Simulation summary

Q: What does r²SCAN give for tin replacing platinum (11-fold site) in diplatinum silicide in P31m (sublattice concentration 1/18) (remark: doubtful: the cell's symmetry or starting geometry may have kept it from a lower structure)?
A: The substitution energy is 2.1 eV.

Q: What does TASK give for a (100)-oriented Al2Ag2SSe3 surface in C2 (5.4-Å-thick slab)?
A: The ionization energy is 6.5 eV.

Q: What does WC give for a (11-20)-oriented ordered ZnS0.5Te0.5 surface in R3m (8.1-Å-thick slab)?
A: The electron affinity is 3.6 eV.

Task: estimate the r²SCAN result for the (001) surface of Au8InSn2 in C2/m (6.4 Å film).
Answer: density of states within about 0.2 eV of the Fermi level 0.380 states/eV per atom

Task: estimate the PET-MAD-S 1.6 (machine-learned potential) result for a neutral Mo-on-Ta antisite in TiTaMo2 in P4/mmm (32-atom cell, from the pure elements).
Answer: formation energy 0.1 eV

Q: What does PBEsol+DMFT give for manganese replacing silicon (site 2 of 4) in 8H-carborundum (doped with 3.12% manganese)?
A: The largest lasting moment of a d shell in the paramagnet is 2.976 μB and the largest instantaneous moment of a d shell is 3.281 μB.

Q: What does HSE06 give for the (010) surface of Hf2NiP in P21/m (5.3 Å film)?
A: The work function is 3.5 eV.

Task: estimate the SOGGA11 result for dimolybdenum trisulfide in P2_1/m.
Answer: density of states within about 0.4 eV of the Fermi level 0.411 states/eV per atom

Q: What does HISS give for a (10-10)-oriented GaPt2Mg surface in P6_3/mmc (11.0-Å-thick slab)?
A: The density of states within about 0.2 eV of the Fermi level is 0.305 states/eV per atom.

Task: estimate the r²SCAN result for a (11-20)-oriented HfBe2 surface in P6/mmm (9.4-Å-thick slab).
Answer: work function 4.3 eV

Q: What does TASK give for a neutral As vacancy (site 2 of 2) in In3AlP3As in Cm (32-atom cell)?
A: The net spin moment of the cell is 1 μB and the largest spin moment on one atom is 0.106 μB.

Task: estimate the r²SCAN result for a neutral Ni vacancy (site 1 of 5) in PtNi5GeSi5 in Pm (24-atom cell).
Answer: density of states within about 0.4 eV of the Fermi level 0.277 states/eV per atom

Q: What does HISS give for InCaO2Cl in C2/m?
A: The calculated band gap is 5.2 eV.

Q: What does PBEsol give for a (110)-oriented NbTiSi4 surface in F222 (4.1-Å-thick slab)?
A: The density of states within about 0.2 eV of the Fermi level is 0.747 states/eV per atom.

Q: What does PBEsol give for a (110)-oriented Pt5Fe4 surface in I4/mmm (17.0-Å-thick slab)?
A: The net magnetic moment is 1.5 μB/atom.

Task: estimate the Stillinger-Weber (force field) result for HgCd3SeS3 in Amm2.
Answer: bulk modulus 60 GPa

Q: What does WC give for ScIn2AlN4 in R3m?
A: The calculated smallest direct gap is 1.647 eV.

Task: estimate the PET-OMAD-S (machine-learned potential) result for a neutral missing phosphorus atom (next to 3 Hf and 6 Ti) in TiHfP in P31m (relative to the pure elements, supercell of 27 atoms).
Answer: formation energy 4.7 eV

Q: What does r²SCAN give for diiron silicide in P-3m1 (remark: doubtful)?
A: The lattice constant a is 3.904 Å and the lattice constant c is 4.822 Å.
In experiments on it, a = 3.978, c = 5.069 Å (single crystal, single-crystal X-ray diffraction).

Task: estimate the PET-OMat-S (machine-learned potential) result for Cd6K3Rb3AsP5 in P31m.
Answer: formation energy -0.4 eV/atom

Task: estimate the vdW-DF2 result for a (101)-oriented In4Pd4Mg5 surface in I4/m (9.9-Å-thick slab).
Answer: calculated band gap 0.0 eV

Task: estimate the LDA result for a neutral missing oxygen atom (3-fold site) in NbHf2ScO8 in I-4 (relative to the pure elements, supercell of 24 atoms) (remark: doubtful: it includes the strain energy of another functional's geometry).
Answer: formation energy 6.6 eV

Q: What does MS0 give for a (101)-oriented Fe2PrSi2 surface in I4/mmm (7.3-Å-thick slab)?
A: The net magnetic moment is 1.1 μB/atom.

Task: estimate the r²SCAN result for a (11-20)-oriented PdPtSrO6 surface in P312 (5.2-Å-thick slab).
Answer: surface energy 1.2 J/m2

Q: What does r²SCAN give for a neutral Sn vacancy in Hf3SnN2 in P63/mmc (36-atom cell)?
A: The mean outward shift of the defect site's first shell of neighbours is -0.006 Å and the largest shift of a host atom is 0.041 Å.

Q: What does PBEsol give for gallium replacing germanium (next to 3 Ir and 6 Mg) in IrMgGe in P-62m (sublattice concentration 1/9)?
A: The substitution energy is 0.2 eV.

Task: estimate the PBEsol result for a (010)-oriented dimanganese boride surface in Fddd (5.3-Å-thick slab) (remark: doubtful).
Answer: work function 4.2 eV

Task: estimate the SOGGA result for a slab cut parallel to the (10-11) plane of TaTi2 (~9 Å thick, outermost Ti replaced by Hf).
Answer: density of states within about 0.2 eV of the Fermi level 1.498 states/eV per atom

Task: estimate the MS-B86bl result for the neutral iron self-interstitial in Fe2La2GeSi in P4mm (24-site supercell).
Answer: density of states within about 0.4 eV of the Fermi level 0.788 states/eV per atom

Task: estimate the HSE06 result for Ag3Rb3As2 in R-3m.
Answer: elastic constant C44 10.12 GPa, Poisson's ratio (Hill average) 0.317, longitudinal speed of sound in a polycrystal 2.574 km/s, transverse speed of sound in a polycrystal 1.334 km/s and elastic Debye temperature 141.4 K

Task: estimate the rVV10 result for a 2D form of PdBr3 in C2/m (2-layer stack) (remark: doubtful: the cells may differ in a second way, such as a distortion that only some of them made, so their differences needn't come from the stated change).
Answer: cleavage energy 0.4 J/m2

Q: What does HSE06 give for a neutral Se-on-S antisite (next to 4 Cd) in MgCd3S2Se2 in Amm2 (32-atom cell, from the pure elements)?
A: The formation energy is 0.1 eV.